{"formula": "O6SnSr2Zr", "sg": "#225", "xc": "r2SCAN", "volume [Å³ per atom]": 13.8}
{"formula": "AgCoF6K2", "sg": "#225", "case": "(001) biaxial strain, ε = -0.5%", "xc": "PET-OMat-S (machine-learned potential)", "volume [Å³ per atom]": 15.3}
{"formula": "W4Se7Te", "sg": "P3m1", "xc": "SevenNet-0+D3(BJ) (machine-learned potential)", "volume [Å³ per atom]": 20.7}
{"formula": "Si7Sn", "sg": "#215", "case": "(001) biaxial strain, ε = +1%", "xc": "optB88-vdW", "volume [Å³ per atom]": 22.4}
{"formula": "anatase O2Ti", "case": "under 3 GPa", "xc": "PET-OMat-S (machine-learned potential)", "volume [Å³ per atom]": 11.5, "experiment": "O2Ti (I41/amd) at ambient pressure: volume = 11.17 Å³/atom (diffraction)"}
{"formula": "C", "sg": "#227", "xc": "PBE", "volume [Å³ per atom]": 5.8, "experiment": "volume = 5.67 Å³/atom (323 K, diffraction)"}
{"formula": "B20 GeRu", "sg": "#198", "case": "(111) biaxial strain, ε = -1%", "xc": "SevenNet-0 (machine-learned potential)", "volume [Å³ per atom]": 14.6}
{"formula": "F8HfNa3", "sg": "#63", "case": "(010) biaxial strain, ε = -3%", "xc": "PET-OMAD-S (machine-learned potential)", "volume [Å³ per atom]": 14.8}
{"formula": "AlIn7N8", "sg": "#111", "xc": "GFN1-xTB (tight binding)", "volume [Å³ per atom]": 16.7}
{"formula": "Ge3Si13", "sg": "#6", "case": "(001) biaxial strain, ε = -0.75%", "xc": "Tersoff (force field)", "volume [Å³ per atom]": 20.3}
{"formula": "B2 AlCo", "sg": "#221", "case": "under 6 GPa", "xc": "EAM (force field)", "volume [Å³ per atom]": 12.6}
{"formula": "BiSbSe3", "sg": "#160", "case": "[11-20] axis strained uniaxially by -1%", "xc": "LDA", "volume [Å³ per atom]": 26.3}
{"formula": "hcp Au", "sg": "#194", "xc": "PBE", "volume [Å³ per atom]": 17.9, "experiment": "volume = 17.77 Å³/atom (diffraction)"}
{"formula": "W3MoS4Se4", "sg": "Cm", "xc": "GFN1-xTB (tight binding)", "volume [Å³ per atom]": 18.0}
{"formula": "GaSb2Y", "sg": "#156", "xc": "PET-MAD-S 1.6+D3(BJ) (machine-learned potential)", "volume [Å³ per atom]": 34.7}
{"formula": "Fe5Co2Pd2Ni", "sg": "Amm2", "case": "-1% uniaxial strain along [100]", "xc": "PBEsol", "volume [Å³ per atom]": 11.9}
{"formula": "FeSb", "sg": "#63", "case": "(001) biaxial strain, ε = +1%", "xc": "PBEsol", "volume [Å³ per atom]": 17.0}
{"formula": "CaTe", "sg": "F-43m", "xc": "LDA", "volume [Å³ per atom]": 41.6, "experiment": "CaTe (Fm-3m): volume = 31.93 Å³/atom (diffraction)"}
{"formula": "RuPd2NiGe2", "sg": "P-4m2", "xc": "PBE", "volume [Å³ per atom]": 14.7}
{"formula": "MgO6Zn5", "sg": "#156", "xc": "rigid-ion Morse (force field)", "volume [Å³ per atom]": 11.7}
{"formula": "Ag7Cu3Pd2Sn4", "sg": "#6", "xc": "PET-OMat-S (machine-learned potential)", "volume [Å³ per atom]": 17.7}
{"formula": "Ta6CN5", "sg": "P2/m", "case": "at 3 GPa", "xc": "PBE", "volume [Å³ per atom]": 10.9}
{"formula": "hexagonal B2Re", "xc": "PBEsol", "volume [Å³ per atom]": 9.0, "experiment": "volume = 9.08 Å³/atom (diffraction)"}
{"formula": "F4InTi", "sg": "#215", "xc": "PBEsol", "volume [Å³ per atom]": 22.0}